Computed values

With PET-OMAD-S (machine-learned potential), we obtain for K3Cu3P2 (R-3m) a Hill shear modulus of 12.22 GPa, a Young's modulus E in the Hill approximation of 32.02 GPa, an elastic stiffness coefficient c11 of 46.32 GPa, an elastic stiffness coefficient c12 of 13.58 GPa, an elastic stiffness coefficient c13 of 20.60 GPa and an elastic stiffness coefficient c33 of 53.91 GPa.

Calculations on trigonal Ti3Ta3C2N4 (P3m1) (in the unit cell of Ti3V3C2N4) with r2SCAN+SOC yield a density of states within about 0.4 eV of the Fermi energy of 0.313 states/eV per atom.

Calculations on tetragonal MgCu2GeTe4 (I-42m) (+4.5% (001) biaxial strain, out-of-plane dimension fixed) with r²SCAN yield a ⟨dNN⟩ of 2.693 Å, a shortest Te–X distance (X in the first shell) of 2.655 Å and a longest Te–neighbour distance in the first coordination sphere of 2.912 Å.

With LDA, we obtain for AlB2-type vanadium diboride (P6/mmm) (uniaxial strain ε = -1.5% along [0001]) a density of states within about 0.2 eV of the Fermi energy of 0.374 states/eV per atom, a Fermi velocity averaged over the Fermi surface of 5.231 10⁵ m/s, a strain energy Es of 2.578 meV per atom and a uniaxial stress (tension positive) of -7.453 GPa.

With PBE0, we obtain for trigonal NaGeO6I (P312) a theoretical Eg^dir of 5.679 eV.

With HSE06, we obtain for rhombohedral In2S3 (diindium trisulfide) (R-3c) (ε_biax = -1% in the (11-20) plane) (remark: without LO-TO splitting) a highest-frequency Γ mode without LO–TO splitting of 350 cm-1. When unstrained In2S3 (tetragonal defect spinel, I41/amd) is measured, the highest zone-centre phonon is 367 cm⁻¹ (Raman scattering).

With PET-OMat-S (machine-learned potential), we obtain for hexagonal ScPd2Al3 (P6/mmm) a bulk modulus K of 117 GPa.

Calculations on orthorhombic Sc3As2S (Immm) (ε_biax = -1% in the (100) plane) with HSE06 (remark: without LO-TO splitting) yield a highest-frequency Γ mode without LO–TO splitting of 296 cm-1.

With optB86b-vdW, we obtain for tetragonal TaAuAl (P4/nmm) a volume per atom of 17.1 Å3/atom.

Calculations on PbSnS2 (Amm2) with HSE06 yield a theoretical electronic band gap of 1.04 eV. Measurements on PbSnS2 (Pnma) find an optical gap of 1.05 eV.

Calculations on hexagonal Hf2CSb (P6_3/mmc) with HISS yield a volume per atom of 17.1 Å3/atom.

Calculations on rhombohedral Sc2CS (R3m) (ε_biax = +1% in the (0001) plane) with SevenNet-0 (machine-learned potential) yield a strain energy Es of 2.277 meV per atom and a mean in-plane stress σ∥ (positive = tensile) of 2.353 GPa.

With r²SCAN, we obtain for monoclinic ordered Sc2Hf0.5Zr0.5N2 (C2/m) a density of states within about 0.4 eV of the Fermi energy of 0.452 states/eV per atom, a highest Gamma-point phonon wavenumber of the calculated cell of 532.6 cm-1 and a mixing energy relative to Sc2ZrN2 and Sc2HfN2 in the Immm structure of -0.615 meV per atom.

Calculations on monoclinic ordered In0.75Al0.25Sb (Pm) with WC (remark: doubtful: the gap is so narrow that the bands may be crossed or inverted) yield a theoretical electronic band gap of 0.06 eV.

Calculations on NbGe2 (P6222) with r²SCAN yield a density ρ of 8.155 g/cm3, a ⟨dNN⟩ of 2.669 Å, a unit cell dimension a of 4.980 Å, a c-axis length of 6.774 Å and a mean distance between the niobium site and the 10 closest atoms of 2.799 Å. In the lab, NbGe2 (P6222) shows a density of 8.2 g/cm³ (CrSi2 type, x-ray density) and a = 4.943 Å (CrSi2 type).

Calculations on trigonal TaZrS3Te (P3m1) with rVV10 (remark: doubtful) yield a density of states within about 0.2 eV of the Fermi energy of 0.605 states/eV per atom.

Calculations on rhombohedral ordered Hg0.6Zn0.4Se0.2Te0.8 (R3m) with HSE06 yield a theoretical Eg^dir of 0.315 eV and a hole effective mass (harmonic mean over directions) of 0.084 m₀.

With MACE-MPA-0 (machine-learned potential), we obtain for LaAgZnGa2 (I-4m2) a wavenumber of the lowest-lying optical phonon at the Brillouin zone centre (negative if imaginary) of 39.84 cm-1.

Calculations on orthorhombic ordered In0.2Ga0.8As (Imm2) with r2SCAN+D3(BJ)-ATM yield a me* of 0.04 m₀.

With HSE06, we obtain for MnCo2 (Fd-3m) an E_f of -0.14 eV/atom.

Calculations on monoclinic Ti2Al5 (C2/m) with r²SCAN yield a volume per atom of 15.9 Å3/atom.

Calculations on tetragonal LaRh2Si2N (I4/mmm) with MS0 yield a volume per atom of 15.7 Å3/atom.

Calculations on tetragonal CaYPt2 (P4/mmm) (uniaxial strain ε = +0.75% along [001]) with r²SCAN yield a wavenumber of the lowest-lying optical phonon at the Brillouin zone centre (negative if imaginary) of 70.72 cm-1.

Calculations on monoclinic Nb2Mo3 (C2/m) with GGA-PBEsol (remark: without LO-TO splitting) yield a highest-frequency Γ mode without LO–TO splitting of 252 cm-1.

Calculations on tetragonal TaMo3 (P4/mmm) with TM yield a density of states within about 0.2 eV of the Fermi energy of 0.499 states/eV per atom and a Fermi velocity averaged over the Fermi surface of 6.669 10⁵ m/s.

With MACE-MPA-0 (machine-learned potential), we obtain for hexagonal CrC2 (P6/mmm) (remark: not the ground state; without LO-TO splitting) a highest-frequency Γ mode without LO–TO splitting of 1075 cm-1.

Calculations on orthorhombic ordered YHf0.5Ti1.5Ir2 (C222) (uniaxial strain ε = +1.6% along [100]) with GGA-PBEsol yield a density of states within about 0.2 eV of the Fermi energy of 0.964 states/eV per atom, a strain energy Es of 1.959 meV per atom and a uniaxial stress (tension positive) of 2.054 GPa.

With GGA-PBEsol, we obtain for orthorhombic HfRhPt (Imm2) (in the unit cell of TaRhPt) a density of states within about 0.2 eV of the Fermi energy of 0.830 states/eV per atom, a Fermi velocity averaged over the Fermi surface of 3.493 10⁵ m/s, an orientationally averaged unscreened plasma frequency of 4.969 eV and a product of resistivity and electron mean free path, averaged over directions of 10.30 10⁻¹⁶ Ω m².

Calculations on rhombohedral ordered Mg0.4Cd0.6Se (R-3m) ([1-100], [11-20] shear strain component = +1.8%) with DD-r2SCANH yield a theoretical Eg^dir of 1.829 eV.

With GGA-PBEsol, we obtain for AuCdGaTe3 (Cm) a bulk modulus K of 49 GPa.

Calculations on Cs4AuCuAs2 (C2/m) with GGA-PBEsol yield a bulk modulus K of 18 GPa.

Calculations on cubic ZrRuRhGa (F-43m) ([110], [001] shear strain component = +3.38%) with r²SCAN yield a ⟨dNN⟩ of 2.665 Å, a shortest Zr–X distance (X in the first shell) of 2.675 Å and a longest Zr–neighbour distance in the first coordination sphere of 2.750 Å.